r²SCAN gives fergusonite NbLaO4 a unit-cell edge length a of 7.384 Å, a unit-cell edge length b of 11.56 Å, a c-axis length of 5.230 Å, a density of 5.859 g/cm³, a mean NN distance of 1.973 Å and a conventional unit-cell parameter β of 131.3 °. Experiment gives NbLaO4 (C2/c) a = 5.558, b = 11.529, c = 5.201 Å (monoclinic fergusonite, 300 K, I2/a setting, powder XRD, on the paper's own axes) and a density of 5.906 g/cm³ (monoclinic, powder, X-ray density, XRD unit cell).
PBEsol+D3 predicts that La2O2ClI (P4mm) (remark: doubtful: it relaxed to a cell whose proportions differ from the given one's by over 8%) has a volume of 21.5 A^3/atom.
vdW-DF2 predicts that ZnN2F2 (C2/m, No. 12) (P = 0.5 GPa) has a minimum optical phonon frequency ω_min at the Γ point (imaginary modes negative) of 59.83 1/cm.
LDA predicts that MgLa2Y (P4mm) (-0.8% biaxial strain in the (001) plane) has a DOS within ~0.2 eV of EF of 1.211 states/eV per atom, an average Fermi velocity of 2.872 10⁵ m/s, an elastic strain energy of 0.444 meV/atom and an average in-plane stress (tensile positive) of -0.250 GPa.
GFN1-xTB (tight binding) gives Rh7Ti (Fm-3m, No. 225) a volume of 14.2 A^3/atom.
GGA-PBEsol predicts that ordered Ta4Al0.5Ga0.5Ge (P422, No. 89) (+2.4% (001) biaxial strain) (remark: without LO-TO splitting) has a maximum zone-center phonon frequency (no LO-TO splitting) of 436 1/cm.
HSE predicts that Rb4HCl2Br (P2/m, No. 10) (under uniaxial strain of +0.5% in the [100] direction) (remark: without LO-TO splitting) has a maximum zone-center phonon frequency (no LO-TO splitting) of 435 1/cm.
HSE gives CuRu4Ta3 (Pmmm, No. 47) (under uniaxial strain of +4.5% in the [001] direction) a DOS within ~0.2 eV of EF of 0.112 states/eV per atom, an elastic strain energy of 26.76 meV/atom and a uniaxial tensile stress (negative in compression) of 12.59 GPa.
r²SCAN gives In2Ni3Sb (P6/mmm, No. 191) an E_f of -0.17 eV atom⁻¹.
GGA-PBEsol gives HgAgPO4 (Pc, No. 7) a bulk modulus B0 of 43 GPa.
PET-OMAD-S (machine-learned potential) predicts that YB (R-3m) has a volume of 16.6 A^3/atom.
r²SCAN predicts that SnLu3C (Pm-3m, No. 221) has a DOS within ~0.2 eV of EF of 0.386 states/eV per atom, a free-carrier plasma energy averaged over all directions of 3.449 eV and a product of resistivity and electron mean free path, averaged over directions of 20.47 10⁻¹⁶ Ω m².
r²SCAN predicts that RbKSeS (P3m1) (remark: doubtful: two programs disagree under PBEsol) has a hole eff. mass (directional harmonic avg.) of 2.052 mₑ.
LDA predicts that Au2PtHf (P4/mmm, No. 123) has an E_f of -0.43 eV atom⁻¹.
PET-OMAD-S (machine-learned potential) predicts that NbHf5C6 (P-3m1) has a C44 of 192.0 GPa, a VRH Poisson's ratio of 0.219, a longitudinal acoustic velocity (polycrystalline average) of 6.125 km s⁻¹, a polycrystalline shear wave velocity of 3.675 km s⁻¹ and a Debye temperature derived from elastic moduli of 528.5 K.
LDA predicts that ordered Zr0.5Ti0.5SiO4 (Immm, No. 71) has a volume of 9.5 A^3/atom.
r²SCAN gives SnMo3Nb3Ge (R3, No. 146) a calculated energy gap of 0.00 eV.
LDA predicts that AgCu (Fd-3m, No. 227) has an E_f of 0.15 eV atom⁻¹.
LDA gives B2NP (P3m1, No. 156) (+2% (10-10) biaxial strain) a volume of 8.8 A^3/atom.
GGA-PBEsol predicts that Ca2Hf3O8 (C2/m) (+1.5% shear strain between [100] and [010]) has a static k value of 15.5.
HSE predicts that Ti2TaSiC4 (P3m1, No. 156) (-2.4% [0001] uniaxial strain, lateral dimensions fixed) has a calculated energy gap of 0.00 eV.
DD-r²SCANH gives SnCdNaRbCl6 (R3, No. 146) a calculated energy gap of 4.61 eV.
PET-OMat-S (machine-learned potential) predicts that PdRuSi (P4/nmm, No. 129) (remark: doubtful: it relaxed to a cell whose proportions differ from the given one's by over 8%) has a highest phonon frequency at q = 0 for the cell used in the calculation of 422.9 1/cm.
WC gives NbTi2Si2 (P4/mbm, No. 127) an E_f of -0.82 eV atom⁻¹.